DFT results

formula	space group	system	functional	remark	result	experiment
Sb₈SeS₁₁	Pm, #6	-	r2SCAN+D3(BJ)	doubtful: it includes the strain energy of another functional's geometry	enthalpy of mixing ΔH_mix from the Pnma end members Sb₂Se₃ and Sb₂S₃ 0.950 meV atom⁻¹	-
rock-salt sodium fluoride	-	(001) slab, 7.0 Å film	GGA-PBEsol	-	surface energy γ 0.32 J/m²	-
TiSi₃O₈	Immm, #71	-	GGA-PBEsol	-	ρ 4.234 g/cm^3; average nearest-neighbor distance 1.789 Å; length of lattice vector a 5.523 Å; lattice constant b 6.025 Å; c-axis length 6.132 Å; average distance from Ti to its 6 nearest neighbors 1.915 Å	-
zinc-blende AlP	F-43m	(110) surface, 11.6 Å film	GGA-PBEsol	-	surface energy γ 1.00 J/m²	-
NiPt	-	(100) slab, about 9 Å thick ({111} on the underlying cubic axes), with Pd for the outermost Pt	LDA	-	magnetization M 0.51 μB per atom	-
zinc metagermanate	Ibam, #72	-	GGA-PBE	-	ΔEf -1.54 eV atom⁻¹	-
Pd₆Si₂Ge	P-6, #174	-	GGA-PBEsol	-	atomic volume 14.2 A^3/atom	-
YSc₂In₂N₅	C2/m, #12	(110) slab, 9.4 Å film	r²SCAN	doubtful: it includes the strain energy of another functional's geometry	surface energy γ 2.11 J/m²	-
In2GaAl2Sb5	Imm2	(100) surface, 6.8 Å film	GGA-PBE	-	average nearest-neighbor distance 2.726 Å; distance between the top and bottom atomic planes of the slab 5.274 Å; minimum nearest-neighbour distance 2.671 Å	-
Zn₂NCl	R3m, #160	-	PBE+D3(BJ)	-	minimum optical phonon frequency ω_min at the Γ point (imaginary modes negative) 69.52 1/cm	-
L10 NiPd	P4/mmm, #123	(110) slab, 5.8 Å film	GGA-PBE	-	surface energy γ 1.70 J/m²	-
hexagonal close-packed magnesium metal	-	(0001) slab, 15.5 Å film	GGA-PBEsol	-	work function φ 3.77 eV	work function 3.84 eV (hcp, (0001) face)
LiCoF₄	P2₁/c, #14	(010) slab, 9.6 Å film	PBE+U	not the ground state	largest local magnetic moment (spin contribution) 3.259 μB	-
cubic strontium titanium oxide	Pm-3m, #221	Pb at the Sr position (Pb(Sr)), 1 in 7	GGA-PBE	-	theoretical largest energy gap near the Fermi level 1.832 eV; theoretical E_LUMO − E_HOMO 1.832 eV	undoped SrTiO3 (Pm-3m): band gap 3.2 eV (bulk)
La₂YNbO₇	Ama2, #40	-	GGA-PBE	doubtful	average electron effective mass 1.83 m_e	-
boron nitride	-	Sn at the B position (Sn(B)) in a sheet, 1 in 16	GGA-PBEsol	-	theoretical largest energy gap near the Fermi level 3.621 eV; theoretical E_LUMO − E_HOMO 0.566 eV	-
tin carbide	P6₃mc, #186	neutral missing Sn atom (v(Sn)) (site 4 of 4), 48-atom cell	PBE+D3	doubtful: the moment doesn't fit the electron count, so bands are partly filled on this k-mesh	theoretical E_LUMO − E_HOMO 0.000 eV	-
RuCoAl	I4mm, #107	-	GGA-PBE	doubtful: it includes the strain energy of another functional's geometry	ΔEf -0.27 eV atom⁻¹	-
GaAl₂Sb₃	P3m1, #156	neutral missing Ga atom (v(Ga)) (site 2 of 2), 36-atom cell, from the pure elements	r²SCAN	doubtful	energy of formation 2.62 eV	-
SnO	Pnma	sheet, 1 layer	LDA	-	theoretical energy gap 2.46 eV	SnO (P4/nmm): optical gap 4.2 eV (nanostructure, 1 layer, electron energy-loss onset)
B1 lanthanum arsenide	-	(001) slab, 9.3 Å film	GGA-PBE	-	average nearest-neighbor distance 3.043 Å; distance between the top and bottom atomic planes of the slab 6.158 Å; minimum nearest-neighbour distance 3.007 Å	-
TaMo	R-3m, #166	neutral missing Mo atom (v(Mo)) (next to 6 Mo and 2 Ta), 32-atom cell, Ta-rich	GGA-PBEsol	-	energy of formation 4.12 eV	-
CdHgTe2	R3m	neutral Hg vacancy (site 1 of 2), 32-atom cell	GGA-PBEsol	-	theoretical E_LUMO − E_HOMO 0.000 eV	-
1T-palladium ditelluride	-	-	GGA-PBEsol	-	length of lattice vector a 4.039 Å; c-axis length 5.074 Å; ρ 8.377 g/cm^3; average nearest-neighbor distance 2.697 Å; minimum nearest-neighbour distance 2.697 Å	a = 4.028 Å (Cd(OH)2 (C6) type), density 8.3 g/cm³ (Cd(OH)2 (C6) type, single crystal, X-ray density)